DFT results

With PBEsol, we obtain for CdZnSnO4 (cadmium zinc tin oxide) in Pmma an electron effective mass m* of 0.14 m_e.
With PBEsol, we obtain for BaInSb (barium indium antimonide) in I4_1md a formation enthalpy of -0.6 eV per atom.
With LDA, we obtain for InGa5As3Sb3 in Cm a formation enthalpy of -0.2 eV per atom.
With PBEsol, we obtain for the Co-Ni compound CoNi in P6_3/mmc (fixed CoCu cell) a N(E) within ~0.2 eV of E_F of 1.076 states/eV per atom, a mean magnitude of the group velocity on the Fermi surface of 3.184 10⁵ m/s, a degree of spin polarisation around E_F of -71.15 % and a maximum spin magnetic moment on a single atom of 1.702 μ_B. Measurements on unstrained CoNi (alloy, Fm-3m) find an ordered moment of 1.8 μB (for Co, neutron diffuse scattering).
Calculations on AlSb2BiTe5 in P3m1 with LDA yield a calculated energy gap of 0.0 eV.
With PBEsol, we obtain for TaZrN (tantalum zirconium nitride) in P4/nmm a volume per atom of 14 Å^3/atom.
Calculations on PZT 50/50 (Pb2ZrTiO6) in Pmm2 with rev-vdW-DF2 (remark: doubtful: it includes the strain energy of another functional's geometry) yield a formation enthalpy of -2.6 eV per atom.
With LDA, we obtain for 1T-nickel ditelluride (remark: doubtful: it includes the strain energy of another functional's geometry) a ΔE relative to Pa-3 of -47.02 meV atom⁻¹.
Calculations on SrCdZnAs2 in P3m1 (+1% biaxial strain in the (0001) plane) with SevenNet-l3i5 (machine-learned potential) yield an E(ε) − E(0) of 1.286 meV atom⁻¹ and an avg. in-plane stress (+ = tension) of 0.800 GPa.
Calculations on HfTiN2 in P4/mmm (+3% biaxial strain in the (001) plane) with PET-OMat-S (machine-learned potential) (remark: without LO-TO splitting) yield a highest phonon wavenumber at q = 0 (without LO–TO splitting) of 555 cm-1.
Calculations on spinel titanium disulfide with PBEsol yield a formation enthalpy of -1.3 eV per atom. Measurements on TiS2 (α, P-3m1) find a formation enthalpy of -97.3 kcal/mol (298 K).
Calculations on spinel MnNi2O4 with PBE (remark: not the ground state) yield a net spin moment of 1.0 Bohr magnetons per atom.
Calculations on Zn2Sn2P3As in C2 (biaxially strained by +1% in the (010) plane) with PBEsol yield a calculated minimum direct band gap of 0.492 eV.
With PBE, we obtain for Pb2HfZrO6 (lead hafnium zirconium oxide) in Fm-3m (fixed Pb2HfTiO6 cell) a calculated energy gap of 2.4 eV.
With PW91, we obtain for CaF2 in P42/mnm (+3.6% biaxial strain in the (001) plane, other dimensions held) an E(ε) − E(0) of 18.38 meV atom⁻¹ and an avg. in-plane stress (+ = tension) of 4.627 GPa.
Calculations on B6N5P in Cm with PBE yield an a-axis lattice constant of 10.02 Å, a b of 2.665 Å, a c lattice constant of 6.442 Å, a ρ of 3.334 g cm⁻³, a mean nearest-neighbor separation of 1.604 Å and a β angle of the conventional unit cell of 106.2 degrees.
Calculations on tetragonal tungsten trioxide in P4/ncc (at a pressure of 2 GPa) with PBEsol yield a volumetric strain of -2.895 %.
With PBE, we obtain for LiAlW2O8 (lithium aluminum tungsten oxide) in P2 (biaxially strained by -1.5% in the (100) plane) an a-axis lattice constant of 4.638 Å, a b of 5.570 Å, a c lattice constant of 4.825 Å, a ρ of 7.055 g cm⁻³, a mean nearest-neighbor separation of 1.868 Å and a shortest bond length from O to its first coordination sphere of 1.811 Å.
With PET-OMat-S (machine-learned potential), we obtain for WTiC2 (tungsten titanium carbide) in P3m1 a volume per atom of 12 Å^3/atom.
Calculations on Cd7S6Se in R3m (ε_biax = -1.5% in the (0001) plane, all other strains zero) with PW91 yield a calculated energy gap of 0.8 eV.
With PBE0, we obtain for Ga3ScO6 in R3 (on the lattice of Ga3AlO6) a calculated minimum direct band gap of 6.502 eV.
With PBEsol, we obtain for ordered CdS0.5Se0.5 in P3m1 an a-axis lattice constant of 4.205 Å, a c lattice constant of 27.45 Å, a ρ of 5.308 g cm⁻³, a mean nearest-neighbor separation of 2.552 Å, a shortest bond length from Cd to its first coordination sphere of 2.520 Å and a longest Cd bond length in the first coordination shell of 2.636 Å.
With PBE, we obtain for rock-salt SiC in Fm-3m a formation enthalpy of 0.5 eV per atom. In the lab, SiC (3C, F-43m) shows a formation enthalpy of -62.7 kJ/mol (298 K).
With PBEsol, we obtain for GaSbAs2 in P-4m2 a N(E) within ~0.2 eV of E_F of 0.488 states/eV per atom and a mean magnitude of the group velocity on the Fermi surface of 5.502 10⁵ m/s.